Computed values

MACE-MPA-0 (machine-learned potential) predicts that tetragonal ordered BeCdS0.5Te1.5 [P-4m2, No. 115] has a lowest zone-centre optic mode frequency (negative when imaginary) of 22.37 cm⁻¹.

rMS-RPBEl predicts that cubic BeO2 [Pa-3, No. 205] ((001) biaxial strain, ε = +2%) has a V/N of 6.9 Å³/atom.

DFT-PBEsol predicts that Cu3Sn [Pm-3m] has a compression modulus of 129 GPa. Experimentally, Cu3Sn (Pmmn) has a bulk modulus of 113.8 GPa (ultrasonic pulse-echo).

HSE06+D3 gives orthorhombic S [Cmcm, No. 63] (at 4 gigapascals) a lowest zone-centre optic mode frequency (negative when imaginary) of 13.28 cm⁻¹.